Computed values

When TiN is calculated with PBE, the mean density of states in a window of roughly ±0.2 eV centred on E_F is 0.422 states/eV per atom and the mean Fermi velocity ⟨v_F⟩ is 7.066 10⁵ m/s. When CuGaW2O8 in #3 (-1.2% uniaxial strain along [001]) is calculated with PBEsol, the V/N is 10.6 Å^3/atom. We ran PBEsol on Cd4HgTe5 in Imm2 (+1.5% uniaxial strain along [100], other dimensions held) and found that its strain energy is 1.290 meV per atom and its uniaxial stress (tension positive) is 0.943 GPa. When RuV2NbO8 in #8 (+2.25% uniaxial strain along [001]) is calculated with PBEsol, the net spin moment is 0.09 μ_B/atom. We ran SevenNet-0+D3(BJ) (machine-learned potential) on tetradymite-type Sb2SeTe2 in #166 (+2.25% uniaxial strain along [11-20]) and found that its strain energy is 1.602 meV per atom and its uniaxial stress (tension positive) is 0.778 GPa. When RbO3Cl in #160 is calculated with PBEsol, the modulus of rigidity (Hill average) is 8.64 GPa, the E_VRH is 21.62 GPa, the C11 is 36.83 GPa, the C12 is 12.23 GPa and the C13 is 11.45 GPa. When rock-salt SnSe is calculated with SevenNet-0 (machine-learned potential), the V/N is 27.8 Å^3/atom. As measured, it has a volume of 27.27 Å³/atom (diffraction). We ran MACE-MPA-0 (machine-learned potential) on Ag2Cu3InSn2 in Pm (+2% uniaxial strain along [010], other dimensions held) and found that its strain energy is 1.985 meV per atom and its uniaxial stress (tension positive) is 1.652 GPa. When TaWMoN3 in #146 is calculated with r2SCAN, the V/N is 10.4 Å^3/atom. When face-centered cubic Hf is calculated with PBE, the speed of sound (shear waves, polycrystal) is 1.873 km/s and the Debye temperature Θ_D from the average sound velocity is 220.8 K. When Hf (P63/mmc) is measured, the Debye temperature is 252 K (low-temperature value). When Hf (hcp, P63/mmc) is measured, the transverse speed of sound is 2000 m/s. When RuPd in #166 is calculated with SevenNet-0 (machine-learned potential), the formation energy is 0.22 eV atom⁻¹. We ran PBEsol on Sr2TeO5 in #15 and found that its V/N is 14.2 Å^3/atom. When Sb2Te3 in #166 (+2% biaxial strain in the (0001) plane) is calculated with optB88-vdW, the V/N is 34.9 Å^3/atom. As measured, unstrained Sb2Te3 (R-3m) has a volume of 31.97 Å³/atom (302 K, diffraction). We ran PBE+D3(BJ) on CdHgI4 in P-4m2 and found that its lattice parameter a is 4.401 Å, its lattice parameter c is 12.47 Å, its density is 5.642 g/cm3 and its mean distance to the closest neighbouring atom is 2.826 Å. We ran PBE on Pt2ZnSn in #216 (at 16 GPa) and found that its V/N is 15.6 Å^3/atom. We ran PBEsol on Mg6As2BiSb in #39 and found that its calculated bandgap is 0.00 eV. When Fe2CoNiB2 in #42 is calculated with LDA, the maximum distance from Fe to its first-shell neighbors is 2.636 Å. When Bi3SbS6 in #160 is calculated with LDA, the modulus of rigidity (Hill average) is 30.32 GPa, the E_VRH is 75.08 GPa, the C11 is 109.9 GPa, the C12 is 31.72 GPa and the C13 is 29.32 GPa. When Fe3Co3Pt2 in #47 (+2.25% uniaxial strain along [100], other dimensions held) is calculated with rSCAN, the net spin moment is 1.90 μ_B/atom. We ran PBEsol on BVO4 in #82 (+0.8% uniaxial strain along [110]) and found that its conduction-band effective mass is 2.58 m0. When Pb2Sn4Se3Te3 in #10 (-3.6% biaxial strain in the (001) plane) is calculated with HSE06, the calculated bandgap is 0.00 eV. We ran r2SCAN on TiRuIrAl in #99 (+2% uniaxial strain along [110], other dimensions held) and found that its calculated bandgap is 0.00 eV. When Cu2Ga3Al3 in #115 is calculated with PET-MAD-S 1.6 (machine-learned potential) (remark: without LO-TO splitting), the highest Γ-point phonon frequency is 306 cm-1. We ran PBE on HfZr3O8 in #115 (-0.8% biaxial strain in the (001) plane) and found that its strain perpendicular to the (001) plane is 0.349 %.